Calculated properties

| Crystal | Space group | Theory | Volume per atom [A^3/atom] | measured |
|---|---|---|---|---|
| La3ErO6 | R-3 | r²SCAN | 17.3 | - |
| MgCrFe2B4 | Pmmm | GGA-PBEsol | 8.9 | - |
| NaScTe2 | R-3m | r²SCAN | 28.9 | - |
| Ba2HgO2Cl2 | C2/m | HSEsol | 24.0 | - |
| Dy2Rh12As7 | P-3 | r²SCAN | 15.7 | - |
| Cs2Li2As | R-3m | rev-vdW-DF2 | 38.8 | - |
| Ti10Ga3Sb3 | Fmm2 | r²SCAN | 17.3 | - |
| Sc4GeTe4 | C2/m | r²SCAN0 | 26.9 | - |
| YB | R-3m | r²SCAN+rVV10 | 17.1 | - |
| ThBe13 | Fm-3c | r²SCAN | 9.9 | volume 10.03 Å³/atom (diffraction) |
| MgBe2P2 | P-3m1 | r²SCAN | 14.3 | - |
| Pd5CdSb | P4/mmm | r²SCAN | 17.3 | - |
| L12 TiIr3 | Pm-3m | r²SCAN | 14.3 | volume 14.21 Å³/atom (diffraction) |
| Fe4CoAl | P4/mmm | r²SCAN | 11.9 | - |
| CrPt5 | Cmmm | r²SCAN+rVV10 | 14.8 | - |
| gamma-Ca2GeO4 | - | r²SCAN | 14.4 | volume 14.46 Å³/atom (295 K, diffraction) |